Experiment gives CO2 (Pa-3) a volume of 14.82 Å³/atom (150 K, diffraction). We ran r2SCAN+rVV10 on CO$_2$ (space group R$\bar{3}$c) and found that its volume is 13.5 Å³ per atom. When unstrained SnS (Pnma) is measured, the volume is 24.54 Å³/atom (diffraction). We ran PBEsol on α-SnS (space group Pnma) (-0.75% uniaxial strain along [010]) and found that its volume is 23.5 Å³ per atom. When MgPtZn (space group Pm) is calculated with HSE06, the volume is 15.5 Å³ per atom. We ran PBEsol on ScLu$_2$AlO$_6$ (space group C2/m) and found that its volume is 11.0 Å³ per atom.